When As2 In4 N1 Sb1 (space group I4̄, No. 82) is calculated with HSEsol+SOC (remark: doubtful: the gap is so narrow that the bands may be crossed or inverted), the calculated smallest direct gap is 0.102 eV.
We ran M05-2X on Al4 In1 N5 (space group Imm2, No. 44) and found that its calculated smallest direct gap is 6.636 eV. When Al0.8In0.2N (alloy, P63mc) is measured, the band gap is 4.24 eV (film, along c, 300 K, spectroscopic ellipsometry).
We ran HISS on N2 Nb1 Y1 (space group P6₃/mmc, No. 194) (biaxial ε_∥ = +3%, (0001) plane) and found that its calculated smallest direct gap is 1.066 eV, its energy relative to the unstrained cell is 37.60 meV/atom and its mean in-plane stress, positive in tension is 16.14 GPa.
When Ca1 Cl2 Hg1 (space group R3̄m, No. 166) ([0001], [112̄0] shear strain component = +2.25%) is calculated with HSE06, the calculated smallest direct gap is 3.922 eV.
We ran r2SCANh on Be3 Mg3 Se4 Te2 (space group P3m1, No. 156) and found that its calculated smallest direct gap is 2.369 eV.
We ran r²SCAN on CdZn3Te4 (space group Pmm2) and found that its calculated smallest direct gap is 1.533 eV.
We ran HSE06 on cubic K₂SiH₆ (space group Fm3̄m, No. 225) and found that its calculated smallest direct gap is 3.553 eV.
When Cu1 Mo2 O8 Y1 (space group P1̄, No. 2) is calculated with GW (G₀W₀@HSE06), the calculated smallest direct gap is 2.037 eV.
We ran TASK on RbScSe2 (space group P-3m1) (on the lattice of KScSe2) and found that its calculated smallest direct gap is 2.873 eV.
When F1 Ga1 Mo1 O4 (space group P4/nmm, No. 129) is calculated with evGW@r2SCAN, the calculated smallest direct gap is 6.564 eV.
We ran rev-vdW-DF2 on Ag2 Br3 Cl2 Cs3 (space group I4/mmm, No. 139) (uniaxially strained by +2% along [110]) and found that its calculated smallest direct gap is 2.375 eV.
We ran HSE06 on Al2 B1 Ga3 P6 (space group P3m1, No. 156) (with the lattice vectors of Ga₃Al₂BAs₆) and found that its calculated smallest direct gap is 1.229 eV.